First-principles data

revPBE+D3(BJ) predicts that the (11-20) surface of S1 Se1 Zn2 (P3m1, trigonal) (9.9 Å thick film) has an ionisation energy of 5.82 eV. LDA predicts that Bi3SbS6 (Cm) (remark: doubtful: it includes the strain energy of another functional's geometry) has an alloy formation enthalpy from the C2/m parent compounds Sb2S3 and Bi2S3 of 7.644 meV per atom. LDA predicts that the (11-20) surface of Re3N (P-6m2) (5.6 Å film) has a calculated band gap of 0.00 eV. HSEsol gives the (11-20) surface of Cd2 S1 Se1 (P3m1, trigonal) (8.6 Å thick film) an ionisation energy of 6.65 eV. Measurements on unstrained Ni (Fm-3m) find an ordered moment of 0.62 μB (for Ni, neutron scattering). LDA (VWN) gives Ni (I4/mmm) (under +1.5% of biaxial strain in the (001) plane) a D(E) averaged from about 0.4 eV below to about 0.4 eV above E_F of 1.657 states/eV per atom, a spin polarization near E_F of -63.03 % and a maximum site-projected spin moment of 0.638 μ_B. PBE gives the (0 1 0) surface of Al1 As1 In2 Sb2 (Imm2, orthorhombic) (6.6 Å thick film) (remark: doubtful: it includes the strain energy of another functional's geometry) a surface energy γ of 0.45 J m-2. HSE06 gives a 2D form of Hf3 S8 Ti1 (P-3m1, trigonal) (3-layer) an electron affinity χ of 5.32 eV. rVV10 gives Se1 Te2 (C2, monoclinic) a highest phonon frequency at q = 0 for the cell used in the calculation of 163.2 cm-1 and a ΔH_mix from the P3121 end members Te and Se of -19.84 meV per atom. PBEsol predicts that the (10-11) surface of hexagonal NbB2 (12.5 Å thick film) has a surface energy γ of 2.15 J m-2. LDA gives the (0 1 0) surface of Hf1 N3 Zr2 (Immm, orthorhombic) (4.5 Å thick film) (remark: doubtful: it includes the strain energy of another functional's geometry) a surface energy γ of 1.89 J m-2. PBE predicts that Al1 Ga1 Sb2 (P3m1, trigonal) has a V/N of 30.0 Å³ per atom. PBE predicts that neutral Al on the In site in Al1 In1 O3 (R3m, rhombohedral) (35-atom simulation cell) has a calculated widest gap in the density of states around E_F of 2.028 eV and a calculated highest occupied to lowest unoccupied eigenvalue gap of 2.028 eV.